Calculated properties

With MACE-MPA-0 (machine-learned potential), we obtain for orthorhombic CsAgZnSe2 in Cmme a frequency of the lowest Γ-point optical mode (negative values denote imaginary frequencies) of 24.28 cm⁻¹.
With DFT (r2SCAN), we obtain for orthorhombic CrTe2 in Pnnm ((001)-plane biaxial strain: +1%, cell clamped out of plane) (remark: not the ground state) a D(E) averaged from about 0.2 eV below to about 0.2 eV above EF of 0.559 states/eV per atom, a maximum atom-resolved spin moment of 3.188 μB, a strain-induced change in total energy of 2.100 meV atom⁻¹ and a mean in-plane stress (negative in compression) of 1.333 GPa.
With DFT (r2SCAN), we obtain for monoclinic Y6Ag4AlGa in C2/m ((010)-plane biaxial strain: +2.4%, cell clamped out of plane) an average nearest-neighbor distance of 3.134 Å, a minimum first-shell coordination distance d_min of Y of 3.108 Å and a longest Y–X distance (X = first-shell neighbor) of 3.782 Å.
Calculations on trigonal RuRh2Al3 in P-3m1 with DFT-PBEsol yield a frequency of the lowest Γ-point optical mode (negative values denote imaginary frequencies) of 186.8 cm⁻¹.
With HSE06+BSE, we obtain for orthorhombic GaSF in Amm2 a binding energy Eb of the lowest-energy direct exciton of 0.681 eV and a n at 589 nm including e–h interaction of 2.188.
With r2SCAN-L, we obtain for trigonal PdNi6Sn4 in P3m1 (remark: doubtful: it includes the strain energy of another functional's geometry) a ΔHf of -0.11 eV atom⁻¹.
Calculations on tetragonal Ba2GeO4 in I4/mmm with DFT (r2SCAN) (remark: doubtful: two programs disagree under PBEsol) yield a cell parameter along the c axis of 13.05 Å.
With hybrid DFT (HSE06), we obtain for Ca4Bi4O8IBr3 in Cm (-1.5% biaxial strain in the (010) plane) a calculated bandgap of 4.07 eV.
Calculations on rhombohedral La2ScAlO6 in R-3 with hybrid DFT (HSE06) yield an onset energy of strong light absorption (abs. coeff. 10/μm) of 6.753 eV, an optical reflectivity at a wavelength of 589 nm of 11.55 %, a refractive index at 589 nm of 2.030, an extinction coefficient at 589 nm of 0.000, a refractive index at 193 nm of 2.648 and an extinction coefficient at 193 nm of 0.030.
Calculations on triclinic Co4Pt6Ni2CuAu3 in P1 with hybrid DFT (HSE06) yield a magnetic moment of 0.71 μB per atom.
With HSE06+D3, we obtain for monoclinic ZrSn2S4Se2 in Cm (+1.6% [010] uniaxial strain) a longest Se–X distance (X = first-shell neighbor) of 2.794 Å and an average strain perpendicular to the loading direction of -0.427 %.
Calculations on tetragonal TiVSi in P4/nmm (at the lattice parameters of HfVSi) with SevenNet-0 (machine-learned potential) yield a compression modulus of 100 GPa.
With DFT-PBEsol, we obtain for trigonal Ga3AlN4 in P3m1 (-0.8% [0001] uniaxial strain) an effective mass of electrons of 0.21 m0.
Calculations on trigonal InAlN2 in P-3m1 with DFT-PBEsol yield an effective mass of electrons of 0.18 m0.
Calculations on rhombohedral BaGa2HfO6 in R-3 with LC-ωPBE yield a calculated bandgap of 10.61 eV.
Calculations on hexagonal TiO in P-62m (biaxially strained by -0.75% in the (0001) plane) with DFT (LDA) (remark: doubtful: the average over energy may be far from the value at the Fermi level itself, and can even change the other way) yield a D(E) averaged from about 0.2 eV below to about 0.2 eV above EF of 0.177 states/eV per atom.
With DFT-PBEsol, we obtain for trigonal Ca2YTe3 in P-3m1 an atomic volume of 29.8 Å³ per atom.
Calculations on monoclinic Ca2Ti2SnO8 in C2/m (+3% axial strain along [001] at fixed cross-section) with MACE-MPA-0+D3(BJ) (machine-learned potential) yield a strain-induced change in total energy of 8.399 meV atom⁻¹ and a stress along the uniaxial loading direction (positive for tension) of 6.740 GPa.
With r2SCANh, we obtain for In4AlP3SbAs in P1 a calculated bandgap of 0.99 eV.
Calculations on cubic Mg2GeS4 in Fd-3m with SevenNet-0 (machine-learned potential) yield a compression modulus of 69 GPa.
With HSE06+D3, we obtain for tetragonal CBrN in P4/nmm (remark: without LO-TO splitting) a highest phonon wavenumber at q = 0 (without LO–TO splitting) of 2329 cm⁻¹. Measurements on CBrN (Pmmn) find a highest zone-centre phonon of 2190 cm⁻¹ (polycrystal, 78 K, Raman).
With hybrid DFT (HSE06), we obtain for tetragonal Zn2TiO4 in I4/mmm a theoretical density of 5.222 g/cc, an average nearest-neighbor distance of 1.869 Å, a cell length a of 3.859 Å, a cell parameter along the c axis of 10.36 Å and an average first-shell bond length around the Zn site of 1.838 Å. In experiments on Zn2TiO4 (spinel, Fd-3m), the density is 5.12 g/cm³.
Calculations on rhombohedral Ca3Co2O6 in R-3c with PBE+U yield an atomic volume of 11.4 Å³ per atom.
Calculations on rhombohedral CoPtGeSi3 in R3m with MACE-MPA-0 (machine-learned potential) yield a ΔHf of -0.40 eV atom⁻¹.
Calculations on MgHg2F6 in P-31m with DFT (r2SCAN) yield an atomic volume of 13.9 Å³ per atom.
Calculations on triclinic ZnIn2S2TeSe in P1 with hybrid DFT (HSE06) yield an atomic volume of 27.7 Å³ per atom.
With MS-PBEl, we obtain for trigonal TiCo2PdSi5 in P3m1 (remark: doubtful: it includes the strain energy of another functional's geometry) a ΔHf of -0.40 eV atom⁻¹.
Calculations on monoclinic Sc4PSeS2 in P2/m with PET-OMat-S (machine-learned potential) yield a ΔHf of -1.75 eV atom⁻¹.
With hybrid DFT (HSE06), we obtain for thortveitite-type In2Ge2O7 in C2/m (biaxially strained by -3.6% in the (100) plane) an atomic volume of 12.5 Å³ per atom. Experiment gives unstrained In2Ge2O7 (C2/m) a volume of 12.73 Å³/atom (300 K, diffraction).
With AM05, we obtain for trigonal RbLiPtF6 in P312 an elastic constant C33 of 35.56 GPa, an elastic constant C44 of 11.24 GPa, a Hill-averaged Poisson ratio of 0.304, an isotropic aggregate VP of 2.851 km/s, a S-wave velocity of the polycrystalline material of 1.514 km/s and an elastic Debye temperature θD of 194.9 K.
With DFT (r2SCAN), we obtain for tetragonal La12Ga3Al in P4/mmm a D(E) averaged from about 0.4 eV below to about 0.4 eV above EF of 1.112 states/eV per atom.
Calculations on orthorhombic TiSi2O6 in C222 (at 5 GPa) with r2SCAN0 yield a calculated bandgap of 7.35 eV.